Task: estimate the GGA-PBEsol result for ordered AlAs0.5Sb0.5 (space group R3m, no. 160).
Answer: calculated band gap 0.47 eV

Q: What does rev-vdW-DF2 give for ordered MoS0.25Se0.75Te (space group Pm, no. 6) (under uniaxial strain of -2.4% in the [010] direction)?
A: The calculated smallest direct gap is 0.886 eV.

Q: What does r²SCAN give for a sheet of ZrSn3S8 (under an in-plane biaxial strain of -2.4%)?
A: The mean electron mass is 0.34 m_e.

Task: estimate the GGA-PBE result for ordered BaZr0.5Ti0.5O3 (space group P4/mmm, no. 123) (+2% biaxial strain parallel to (110)).
Answer: calculated band gap 1.69 eV
In the lab, unstrained BaZr0.5Ti0.5O3 (alloy, Pm-3m) shows a band gap of 3.3 eV (diffuse reflectance).

Q: What does revTPSS give for GaAl2P3 (space group P3m1, no. 156)?
A: The calculated band gap is 1.51 eV.

Q: What does GGA-PBEsol give for YSc4InN6 (space group Cm)?
A: The mean electron mass is 0.24 m_e.

Q: What does DFT-LDA give for In2Te5 (space group I4/m) (+2.25% uniaxial strain along [001], other dimensions held)?
A: The energy relative to the unstrained cell is 2.937 meV/atom and the uniaxial stress, positive in tension is 1.252 GPa.

Task: estimate the GGA-PBEsol result for SrSi6N8 (space group Imm2, no. 44) (under uniaxial strain of -4.5% in the [001] direction).
Answer: energy relative to the unstrained cell 24.55 meV/atom and uniaxial stress, positive in tension -14.41 GPa

Q: What does GGA-PBE give for PbSnO3 (space group Amm2, no. 38)?
A: The lattice constant a is 4.119 Å, the lattice constant b is 5.851 Å, the lattice constant c is 5.910 Å, the density is 8.718 g/cm³, the mean distance to the nearest neighbour is 2.121 Å and the shortest distance from Pb to its first shell of neighbours is 2.408 Å.
In experiments on PbSnO3 (phase not stated), the density is 8.1 g/cm³.

Task: estimate the GGA-PBE result for Y2TaAsO8 (space group Cm, no. 8) ((100) plane strained biaxially by -3%, remaining dimensions unchanged).
Answer: mean electron mass 1.59 m_e

Q: What does GGA-PBEsol give for VTi2ZrN4 (space group P2/m, no. 10) (+1% biaxial strain parallel to (010))?
A: The lattice constant a is 5.262 Å, the lattice constant b is 3.010 Å, the lattice constant c is 5.316 Å, the density is 6.151 g/cm³, the mean distance to the nearest neighbour is 2.120 Å and the shortest distance from Ti to its first shell of neighbours is 2.086 Å.

Q: What does PET-OMAD-S+D3(BJ) (machine-learned potential) give for Sn5MgO6 (space group P4mm)?
A: The volume is 15.9 Å³/atom.

Q: What does PET-OMAD-S (machine-learned potential) give for GeSi3 (space group P-6m2) (+1.5% biaxial strain in the (11-20) plane, other dimensions held) (remark: without LO-TO splitting)?
A: The top optical phonon is 476 cm-1.
As measured, Si0.75Ge0.25 (diamond-type random alloy, Fd-3m) has a highest zone-centre phonon of 502 cm⁻¹ (film, 300 K, Raman scattering).

Q: What does PBEsol0 give for FeScO3 (space group R32, no. 155) (fixed FeGaO3 cell)?
A: The calculated smallest direct gap is 4.715 eV and the largest spin moment on one atom is 3.872 μB.
Measurements on unstrained FeScO3 (R3c) find an ordered moment of 3.71 μB (for Fe, roughly, at 5 K).

Q: What does HSE06@PBE give for GaAlO3 (space group R3, no. 146) (+1% biaxial strain parallel to (0001))?
A: The calculated smallest direct gap is 5.604 eV.
Measurements on GaAlO3 (alloy, R-3c) find a band gap of 6.45 eV (film, XPS energy-loss onset).

Q: What does revPBE give for ideal beta-cristobalite GeO2 (at p = 1.5 GPa) (remark: doubtful)?
A: The hole mass (harmonic mean over directions) is 1.789 m_e.

Q: What does r²SCAN give for RuSi2 (space group Fm-3m, no. 225) (fixed CoSi2 cell)?
A: The density of states within about 0.2 eV of the Fermi level is 0.557 states/eV per atom and the mean Fermi velocity is 6.819 10⁵ m/s.

Q: What does GFN1-xTB (tight binding) give for SnSi7C8 (space group P3m1) (-3% uniaxial strain along [11-20])?
A: The calculated smallest direct gap is 2.204 eV.

Task: estimate the PET-OMat-S (machine-learned potential) result for SiO2 (space group Fd-3m, no. 227) (under uniaxial strain of +3.6% in the [001] direction).
Answer: energy relative to the unstrained cell 6.057 meV/atom and uniaxial stress, positive in tension 3.237 GPa

Q: What does DFT-LDA give for NiSnTa2O8 (space group C2/m, no. 12) (remark: doubtful)?
A: The mean electron mass is 3.24 m_e.

Task: estimate the GGA-PBEsol result for BaLaFe2O6 (space group Fm-3m, no. 225).
Answer: net moment 0.63 μB/atom

Task: estimate the GGA-PBEsol result for ordered ZnGa0.5Al1.5O4 (space group R-3m, no. 166) (fixed Zn2InAl3O8 cell) (remark: doubtful).
Answer: hole mass (harmonic mean over directions) 0.782 m_e

Q: What does GGA-PBEsol give for AlGaMgO4 (space group R3m) (at 6 GPa)?
A: The mean electron mass is 0.32 m_e.

Task: estimate the HSE06@PBE result for Si2CN4 (space group Aea2).
Answer: calculated band gap 5.75 eV

Q: What does GGA-PBE give for ordered In2Hf0.5Zr0.5SiO7 (space group Cm, no. 8)?
A: The mean electron mass is 0.43 m_e.

Task: estimate the r2SCAN+rVV10 result for Mg3SSeTe (space group P3m1).
Answer: calculated band gap 1.93 eV

Q: What does GGA-PBEsol give for Th2Zn17 (space group R-3m, no. 166)?
A: The density is 8.806 g/cm³, the mean distance to the nearest neighbour is 2.606 Å, the lattice constant a is 8.897 Å, the lattice constant c is 13.00 Å and the mean distance from the Zn site to its first shell of neighbours is 2.690 Å.
In experiments on it, a = 9.03, c = 13.2 Å (Th2Zn17 type, hexagonal axes).

Task: estimate the GGA-PBE result for CsPt2Se3 (space group R-3m, no. 166) (-1% biaxial strain parallel to (10-10)).
Answer: calculated smallest direct gap 0.968 eV

Q: What does AM05 give for ordered Zr0.5Ti0.5Ge (space group Amm2, no. 38) (under uniaxial strain of +0.75% in the [100] direction)?
A: The density of states within about 0.2 eV of the Fermi level is 0.482 states/eV per atom.

Task: estimate the GGA-PBE result for FeBC (space group P63mc, no. 186).
Answer: net moment 0.88 μB/atom

Q: What does PET-OMat-S (machine-learned potential) give for NiW (space group Pmm2, no. 25) (-1.5% biaxial strain parallel to (001))?
A: The energy relative to the unstrained cell is 6.426 meV/atom and the mean in-plane stress, positive in tension is -5.117 GPa.

Q: What does optB88-vdW give for Li3NbS4 (space group P-43m, no. 215) (+0.75% biaxial strain parallel to (001)) (remark: doubtful)?
A: The mean electron mass is 1.90 m_e.